First-principles data

HSE06 gives cubic TlBiSe2 [No. 227] a calculated smallest direct gap of 0.38 eV.
r²SCAN+rVV10 gives monoclinic KFe2TcS4 [No. 8] a calculated smallest direct gap of 0.31 eV.
r²SCAN+D4 predicts that β-PtI2 [P21/c] has a calculated smallest direct gap of 1.38 eV.
HSE06 gives hexagonal CsSrBi [No. 189] a calculated smallest direct gap of 0.15 eV.
r²SCAN predicts that monoclinic Na2ZnTiO4 [No. 4] has a calculated smallest direct gap of 4.22 eV.
r²SCAN predicts that K2PdTeO5 [Cmcm] has a calculated smallest direct gap of 2.01 eV.
HSE06 predicts that tetragonal AlPS4 [No. 82] has a calculated smallest direct gap of 3.74 eV.
As measured, Li3AuO3 (P42/mnm) has a density of 5.93 g/cm³ (powder, from unit cell). HSE06 predicts that monoclinic Li3AuO3 [No. 12] has a calculated smallest direct gap of 3.87 eV, a volumetric mass density of 6.00 g/cc and a signed distance to the hull of all other phases (positive above) of 7 meV atom⁻¹.
HSE06 gives rhombohedral LiLa2TaO6 [No. 148] a calculated smallest direct gap of 5.86 eV, a volumetric mass density of 7.36 g/cc and a signed distance to the hull of all other phases (positive above) of 35 meV atom⁻¹.
HSE06 predicts that tetragonal KAuSe2 [No. 127] has a calculated smallest direct gap of 2.02 eV, a volumetric mass density of 5.71 g/cc and a signed distance to the hull of all other phases (positive above) of -16 meV atom⁻¹.
r²SCAN gives orthorhombic CrTi3O8 [No. 65] a calculated smallest direct gap of 0.23 eV.
r²SCAN+rVV10 gives Na5LiBiAs [P4/nmm] a calculated smallest direct gap of 0.60 eV.
When LaLuO3 (Pnma) is measured, the optical gap is 5.6 eV (at an unstated temperature, on a single crystal). r²SCAN predicts that rhombohedral LaLuO3 [No. 148] has a calculated smallest direct gap of 4.66 eV.
HSE06 predicts that Y2ICl5 [Amm2] has a calculated smallest direct gap of 3.62 eV.
HSEsol predicts that tetragonal K2MgAs2 [No. 113] has a calculated smallest direct gap of 1.66 eV, a volumetric mass density of 3.10 g/cc and a signed distance to the hull of all other phases (positive above) of 174 meV atom⁻¹.
PBE gives hexagonal NaTe [No. 194] a calculated smallest direct gap of 0.22 eV.
HSE06 predicts that BaWON2 [Cmc21] has a calculated smallest direct gap of 1.82 eV.
r²SCAN0 predicts that trigonal Ba2MgCl6 [No. 162] has a calculated smallest direct gap of 7.06 eV, a volumetric mass density of 3.06 g/cc and a signed distance to the hull of all other phases (positive above) of 167 meV atom⁻¹.
r²SCAN+rVV10 predicts that Li2Al2SeSCl4 [C2] has a calculated smallest direct gap of 4.89 eV.
Measurements on KI (Fm-3m) find a band gap of 6.0 eV (rocksalt). HSE06 predicts that B1 KI has a calculated smallest direct gap of 5.03 eV.
HSE06 predicts that Ba2LaTaO6 [R-3] has a calculated smallest direct gap of 5.30 eV, a volumetric mass density of 7.12 g/cc and a signed distance to the hull of all other phases (positive above) of -13 meV atom⁻¹.
r²SCANh gives tetragonal Y(ClO4)Cl2 [No. 119] a calculated smallest direct gap of 6.17 eV, a volumetric mass density of 2.95 g/cc and a signed distance to the hull of all other phases (positive above) of 95 meV atom⁻¹.
HSE06+D3 gives trigonal SrMgZnBi2 [No. 156] a calculated smallest direct gap of 0.22 eV, a volumetric mass density of 6.91 g/cc and a signed distance to the hull of all other phases (positive above) of 27 meV atom⁻¹.
As measured, Na2SnO3 (C2/c) has a band gap of 4.2 eV (powder, diffuse reflectance at room temperature). HSE06 predicts that monoclinic Na2SnO3 [No. 12] has a calculated smallest direct gap of 4.50 eV.